DFT results

Crystal, Symmetry, System, observed, Functional, Remark, Result
CaCuGe2, Cmcm, (110) surface, -, r²SCAN, -, surface formation energy 0.78 J m-2
Cu2InAlS4, I-4, -, -, the Bethe-Salpeter equation for an X-ray absorption spectrum (on r2SCAN's bands), -, σ_abs at the first S K-edge XAS peak (BSE) 0.15 Mb
orthorhombic TaWB (tantalum tungsten boride), No. 63, (061) slab, -, r²SCAN, -, electron work function 4.78 eV
tetragonal intermetallic YMn4Al8, No. 139, -, -, r²SCAN, -, V/N 15.5 Å^3/atom
orthorhombic SiTeS, No. 46, -, -, HSE06+D3, -, computed band gap 1.59 eV
CoAl2O4 spinel, -, -, -, HSE06, without scattering by spins, "lattice contribution to the a-axis thermal conductivity at room temperature (HSE06 + BTE) 30.96 W m-1 K-1; lattice thermal conductivity κb at room temperature from HSE06 BTE calculations 30.96 W m-1 K-1; lattice thermal conductivity along the c axis at room temperature (BTE, HSE06) 30.96 W m-1 K-1; average lattice thermal conductivity without isotope scattering at room temperature from the Boltzmann transport equation using HSE06 31.02 W m-1 K-1; lattice thermal conductivity along the most conductive direction at room temperature from the Boltzmann transport equation with HSE06 30.96 W m-1 K-1"
hexagonal intermetallic BaAuZn, No. 194, -, -, "r2SCAN, from the Fermi surface", -, mean plasma frequency 4.80 eV
monoclinic intermetallic LaNiZn11, No. 12, -, -, r²SCAN, -, modulus of rigidity 45 GPa; Young modulus 117 GPa
orthorhombic MgCdSe2 (magnesium cadmium selenide), No. 33, temperature: 300, -, r2SCAN+rVV10, -, "maximum directional lattice thermal conductivity at room temperature from the Boltzmann transport equation with r2SCAN 4.63 W m-1 K-1; directionally averaged lattice thermal conductivity κl at room temperature for a monoisotopic composition (Peierls–Boltzmann equation, r2SCAN) 4.28 W m-1 K-1; four-phonon contribution to the total scattering rate of heat-carrying phonons at room temperature (BTE, r2SCAN) 18.9 %; Λ50 at room temperature (phonon BTE, r2SCAN) 101.8 nm; lattice thermal conductivity along the a axis at room temperature from the Boltzmann transport equation with r2SCAN 3.87 W m-1 K-1; BTE-calculated b-direction phonon thermal conductivity κph at room temperature in r2SCAN 4.06 W m-1 K-1"
olivine-type Ca2SiSe4, -, -, -, r2SCAN's bands fitted to HSE06's (with spin-orbit coupling), -, E_CBM − E_VBM of the bands used (HSE06+SOC) 3.42 eV
tetragonal NaTbO2 (sodium terbium oxide), No. 141, -, -, r²SCAN, -, V/N 13.8 Å^3/atom
cubic Gd3AlO (gadolinium aluminum oxide), No. 221, -, -, r²SCAN, -, modulus of rigidity 50 GPa; Young modulus 126 GPa
trigonal CaBi2O6 (calcium bismuth oxide), No. 162, -, -, r²SCAN, -, maximum directional lattice thermal conductivity at room temperature from the Boltzmann transport equation with r2SCAN 8.25 W m-1 K-1
MgPtF6, Fm-3m, -, -, r²SCAN, -, bulk modulus B0 84 GPa
monoclinic Sr2V3O8 (strontium vanadium oxide), No. 12, -, -, "r2SCAN+U with the gap of HSE06, with independent particles", -, extinction coefficient κ of the film at a wavelength of 365 nm 0.31; thin-film refractive index (n) at λ = 365 nm 2.22
Li2SrGeTe4, I-42m, -, -, r²SCAN, -, ε∞ 6.75; frequency of the lowest Γ-point optical mode 51 cm^-1; highest Γ-point phonon frequency including LO–TO splitting 339 cm^-1; lowest IR-active phonon frequency 51 cm^-1; static birefringence Δn(0) 0
orthorhombic InGaSeS2, No. 36, -, -, r²SCAN, -, position of the strongest infrared absorption line 377 cm^-1; IIR of the most intense line 312 km/mol per formula unit; total integrated infrared absorption intensity per unit volume 12.94 km/mol per Å³; strength of the most intense infrared absorption line normalised to the summed strength of all lines 20 %; highest zone-centre vibrational wavenumber excluding the longitudinal-optical (LO) shift 381 cm^-1
rhombohedral intermetallic Sc2VRe3, No. 166, -, -, r²SCAN, -, V/N 16.9 Å^3/atom
ZnCrP2O7, P-1, -, -, r2SCAN+U, without scattering by spins, r2SCAN+U phonon thermal conductivity in the a direction at room temperature from Boltzmann transport theory 2.71 W m-1 K-1; r2SCAN+U phonon thermal conductivity in the b direction at room temperature from the Boltzmann transport equation 3.35 W m-1 K-1; c-axis lattice thermal conductivity at room temperature from the Boltzmann transport equation with r2SCAN+U 2.23 W m-1 K-1; largest principal value of the r2SCAN+U BTE lattice thermal conductivity tensor at room temperature 3.41 W m-1 K-1; directionally averaged isotopically pure lattice thermal conductivity κ_lat at room temperature from the Boltzmann transport equation with r²SCAN+U 2.77 W m-1 K-1
hexagonal intermetallic La2Mg6Sn3, No. 189, -, -, r²SCAN, -, density ρ 4.45 g/cc; decomposition energy ΔEd (compound minus competing phases) 25 meV atom⁻¹; cohesive energy 2.99 eV/atom; N(EF) 0.17 per eV per atom
Ta8Ir, I4/mmm, -, -, "the Boltzmann equation for a metal (on r2SCAN's electron-phonon coupling, with PBEsol's spin-orbit correction)", -, "electron mean free path λ at room temperature (r2SCAN, with any SOC correction) 3.9 nm; phonon contribution to the electrical resistivity at room temperature at the r2SCAN level, with any spin-orbit coupling (SOC) correction included 28.57 uOhm cm; line resistivity at 8 nm linewidth and 300 K (square cross-section, r2SCAN with any spin-orbit coupling correction) 22.4 uOhm cm; Drude relaxation time at room temperature (r2SCAN, with any spin-orbit correction) 6.8 fs; electrical resistivity anisotropy ratio (max/min) 2.46; phonon contribution to the resistivity at room temperature along the best-conducting axis 17.25 uOhm cm"
orthorhombic ZrTa2C3 (zirconium tantalum carbide), No. 71, -, -, r²SCAN, -, ρph(300 K) along the best-conducting direction (r2SCAN) 18.29 uOhm cm
orthorhombic intermetallic SrPdAu, No. 74, -, -, r²SCAN, -, formation energy from the elements -0.71 eV/atom
orthorhombic Ti2Ni3P3 (titanium nickel phosphide), No. 62, "(103) slab, spin polarisation off", -, r²SCAN, -, surface formation energy 1.64 J m-2
calcite-type AlBO3, -, -, volume 7.91 Å³/atom (diffraction), r2SCAN+rVV10, -, V/N 7.8 Å^3/atom
monoclinic AlV2O6 (aluminum vanadium oxide), No. 4, temperature: 300, -, HSE06, -, four-phonon scattering rate normalized to the total rate for heat-carrying phonons at room temperature (BTE at the HSE06 level) 5.0 %; phonon MFP at 50% of cumulative κL at room temperature from the HSE06 Boltzmann transport equation 24.2 nm
orthorhombic MgGa2SiN4, No. 31, -, -, r2SCAN+rVV10, -, formation energy from the elements -1.05 eV/atom
quadruple perovskite LaCu3Cr4O12, -, -, -, r2SCANh, -, computed band gap 1.37 eV
LaFeSi, P4/nmm, (001) surface, -, r²SCAN, -, surface formation energy 0.45 J m-2
Th3Cd2C, P4132, (210) surface, -, r²SCAN, -, surface formation energy 1.13 J m-2
monoclinic Cs4RuO5 (cesium ruthenium oxide), No. 5, (11-1) slab, -, r²SCAN, -, surface formation energy 0.22 J m-2
rhombohedral Pb3As2 (lead arsenide), No. 166, -, -, "Eliashberg theory (on r2SCAN's linear response, with PBEsol's spin-orbit correction)", -, "Sommerfeld coefficient γ (r2SCAN, SOC-corrected where applicable) 3.71 mJ/(mol K²); λ 0.52; intrinsic London penetration depth from r²SCAN, with any correction for spin-orbit coupling 121 nm; λ⟨ω²⟩ (r2SCAN, with any SOC correction) 52 meV²; r2SCAN logarithmically averaged phonon energy ħω_log, with the spin-orbit coupling correction if any 7.5 meV"